Calculated properties

| compound | space group | system | functional | remark | result | expt. |
|---|---|---|---|---|---|---|
| InScN2 | Pmn2_1, No. 31 | under uniaxial strain of +1.6% in the [001] direction | MACE-MPA-0 (machine-learned potential) | - | energy relative to the unstrained structure 1.034 meV per atom; longitudinal stress in uniaxial tension (+) or compression (−) 1.378 GPa | - |
| NiRu | P4/mmm, No. 123 | - | r²SCAN | - | average DOS within approximately ±0.2 eV of the Fermi level 1.217 states/eV per atom; average vF 4.101 10⁵ m/s | - |
| Sr2HfSnO6 | P4/mmm | at 6 GPa | HSE06@PBE | - | calculated bandgap 4.94 eV | - |
| chalcopyrite AgGaSe2 | I-42d | - | r²SCAN | - | atomic volume 24.9 A^3/atom | volume 24.42 Å³/atom (diffraction) |
| LaLuSc2O6 | R3 | - | PW91 | doubtful | harmonic mean of the directional hole effective masses 2.284 m₀ | - |
| AlFeBi2O6 | R3, No. 146 | under uniaxial strain of +3% in the [0001] direction | PW91 | - | total magnetic moment per atom 0.50 Bohr magnetons per atom | - |
| inverse spinel iron(II,III) oxide | - | - | GGA-PBEsol | - | average DOS within approximately ±0.4 eV of the Fermi level 0.507 states/eV per atom; spin polarization around the Fermi energy -67.14 %; highest spin moment of any atom 3.480 μ_B | ordered moment 3.6 μB (single crystal, for Fe, 298 K, B (octahedral) site, possibly 1.2% Ti, room temperature uncertain) |
| pyrite iridium ditelluride | - | under uniaxial strain of +3% in the [111] direction, other dimensions fixed | GGA-PBE | - | calculated bandgap 0.00 eV | unstrained IrTe2 (C2/m): band gap 0 eV (a metal, no gap) |
| CoRuMo2Ta4 | R-3m, No. 166 | under biaxial strain of +2% in the (0001) plane, other dimensions fixed | GGA-PBEsol | - | total magnetic moment per atom 0.15 Bohr magnetons per atom | - |
| ReO3 | P6322 | +3% biaxial strain in the (0001) plane | GGA-PBEsol | - | calculated bandgap 0.00 eV | unstrained ReO3 (Pm-3m): band gap 0 eV (metallic, no gap) |
| MoWSi4 | C2/m, No. 12 | - | GGA-PBE | - | calculated bandgap 0.00 eV | - |
| α-quartz silica | - | biaxially strained by +0.75% in the (0001) plane | Tersoff (force field) | - | energy relative to the unstrained structure 0.492 meV per atom; average of the two in-plane principal stresses (tension taken as positive) 0.775 GPa | - |
| Cd4HgS5 | Imm2 | +1% biaxial strain in the (001) plane | DFT-LDA | - | effective mass of electrons 0.06 m₀ | - |
| Co21Hf2B6 | Fm-3m, No. 225 | - | GGA-PBE | - | atomic volume 10.1 A^3/atom | - |
| MoSTe | R3m, No. 160 | under uniaxial strain of +2% in the [1-100] direction | GW (G0W0 from PBE) | - | calculated bandgap 0.74 eV | - |
| alpha-Sn | Fd-3m | - | GGA-PBE | doubtful | density ρ 5.398 g/cm^3 | density 5.75 g/cm³ (grey tin, 293 K) |
| face-centered cubic molybdenum | - | - | SCAN | doubtful: the cell is unstable against strain in DFT | elastic stiffness constant C11 88.71 GPa; elastic stiffness constant C12 339.5 GPa; elastic stiffness constant C44 -42.67 GPa | - |
| Cu3Au-type Pt3Mn | - | under 1.5 GPa pressure | GGA-PBE | - | wavenumber of the lowest-lying optical phonon at the Brillouin zone centre (negative if imaginary) 117.7 cm^-1 | - |
| GaInPSb | R3m, No. 160 | - | GGA-PBEsol | - | lattice parameter along the a axis 4.239 Å; unit cell dimension c 20.74 Å; density ρ 5.205 g/cm^3; average distance from each atom to its closest neighbor 2.476 Å | - |
| MgS (magnesium sulfide) | P6_3mc, No. 186 | - | GGA-PBEsol | without LO-TO splitting | ω_max(Γ) 394 cm^-1 | MgS (Fm-3m): highest zone-centre phonon 240 cm⁻¹ (infrared spectroscopy) |
| PbCdLa2 | Amm2, No. 38 | - | r²SCAN | - | average vF 1.867 10⁵ m/s | - |
| Pb3Y | Pm-3m, No. 221 | - | GGA-PBEsol | - | Voigt-Reuss-Hill Poisson ratio ν_VRH 0.398; vL (polycrystal) 2.623 km/s; polycrystalline shear wave velocity 1.081 km/s; θD^el 120.2 K | - |
| Li2ClBr | P3m1, No. 156 | biaxially strained by -1% in the (0001) plane | revPBE+D3(BJ) | - | wavenumber of the lowest-lying optical phonon at the Brillouin zone centre (negative if imaginary) 53.07 cm^-1; mean high-frequency relative permittivity 2.665 | - |
| Ta3NbCo8 | P3m1 | - | GGA-PBEsol | - | atomic volume 12.2 A^3/atom | - |
| MoN | P63/mmc | +0.8% biaxial strain in the (10-10) plane | GGA-PBE | - | atomic volume 10.2 A^3/atom | unstrained MoN (P63mc): volume 10.01 Å³/atom (diffraction) |
| PdPtGe2 | Pmn2_1, No. 31 | - | GGA-PBE | - | atomic volume 16.7 A^3/atom | - |
| HfTi2CN2 | P3m1, No. 156 | under uniaxial strain of +3% in the [0001] direction | PET-OMAD-S (machine-learned potential) | - | energy relative to the unstrained structure 9.791 meV per atom; longitudinal stress in uniaxial tension (+) or compression (−) 10.32 GPa | - |
| Nb2O5 (niobium pentoxide) | P2_1/m, No. 11 | - | CHGNet 0.3.0+D3(BJ) (machine-learned potential) | without LO-TO splitting | ω_max(Γ) 916 cm^-1 | Nb2O5 (H, P2/m): highest zone-centre phonon 995 cm⁻¹ (298 K) |
| MoHfSr3O7 | I4mm, No. 107 | - | r²SCAN | doubtful: it includes the strain energy of another functional's geometry | heat of formation -3.16 eV per atom | - |
| Ti2W2S3Se5 | P3m1, No. 156 | - | GGA-PBE | - | average DOS within approximately ±0.4 eV of the Fermi level 0.285 states/eV per atom | - |
| ZnCdAsBr | R3m, No. 160 | - | PET-MAD-S 1.6+D3(BJ) (machine-learned potential) | - | polycrystalline shear modulus in the Voigt-Reuss-Hill approximation 6.07 GPa; polycrystalline Young's modulus (Hill) 17.24 GPa; elastic stiffness constant C11 62.45 GPa; elastic stiffness constant C12 56.63 GPa; elastic stiffness constant C13 17.73 GPa; elastic stiffness constant C33 40.10 GPa | - |
| NbS2 (niobium disulfide) | - | two-dimensional (2D) nanosheet | WC | - | wavenumber of the lowest-lying optical phonon at the Brillouin zone centre (negative if imaginary) 211.5 cm^-1 | - |